Simulation summary

formula & symmetry & system & method & remark & result & experimental value \\
\hline
hexagonal CsLiTe & P$\bar{6}$m2 & - & PBEsol & doubtful & hole mass (harmonic mean over directions) 0.857 m_e & - \\
chi-WCo$_3$ & - & biaxial ε$_∥$ = -1%, (0001) plane & LDA & - & density of states within about 0.2 eV of the Fermi level 0.959 states/eV per atom; spin polarisation near the Fermi level -1.28 %; largest spin moment on one atom 0.202 μB & - \\
monoclinic MoRu & P2$_1$/m & - & SCAN & doubtful & mean Fermi velocity 4.529 10⁵ m/s & - \\
cubic Sn$_3$As$_4$ & I$\bar{4}$3d & - & PET-OMat-S (machine-learned potential) & - & volume 28.1 Å³/atom & - \\
AlIn3Si2S2 & C2 & - & HSE06 & - & lattice constant a 13.25 Å; lattice constant b 5.922 Å; lattice constant c 5.795 Å; density 3.971 g/cm³; mean distance to the nearest neighbour 2.453 Å; β of the conventional cell 115.3 ° & - \\
rhombohedral BeHg$_6$Te$_7$ & R3m & - & HISS & - & calculated band gap 0.52 eV & - \\
tetragonal TiZr$_2$ & I4/mmm & cell parameters taken from HfZr$_2$ & PBEsol & - & calculated band gap 0.00 eV & - \\
trigonal Cd$_2$HgSTe$_2$ & P3m1 & - & r2SCAN & - & lowest optical phonon at the zone centre (negative if imaginary) 20.10 cm⁻¹; mean lattice thermal conductivity at 300 K 1.290 W/(m K); lattice thermal conductivity along the c axis at 300 K 1.101 W/(m K) & - \\
rhombohedral V$_2$Zn$_2$C & R$\bar{3}$m & - & PET-OMat-S (machine-learned potential) & - & elastic constant C44 22.90 GPa; Poisson's ratio (Hill average) 0.327; longitudinal speed of sound in a polycrystal 5.205 km/s; transverse speed of sound in a polycrystal 2.638 km/s; elastic Debye temperature 376.8 K & - \\
hexagonal MgNi$_2$Al & P6$_3$/mmc & - & HSE06 & - & formation energy -0.35 eV/atom & - \\
Zr4GaO2S & P-6m2 & - & PBEsol & - & calculated band gap 0.00 eV & - \\
rhombohedral W$_3$Ta & R$\bar{3}$m & - & HISS & - & calculated band gap 0.00 eV & - \\
orthorhombic Mg$_2$Hg$_2$Te$_3$Se & Fmm2 & - & mBJ & - & mean electron effective mass 0.15 m_e & - \\
Rb2AuF & R-3m & - & r2SCAN & - & volume 30.3 Å³/atom & - \\
orthorhombic Sr$_2$Ta$_2$O$_7$ (strontium pyrotantalate) & Cmcm & at 20 GPa & HSE06 & - & calculated smallest direct gap 4.069 eV & Sr2Ta2O7 (Cmcm) at ambient pressure: band gap = 4.6 eV \\
ZrCuAg & I4mm & - & PBEsol & - & volume 16.6 Å³/atom & - \\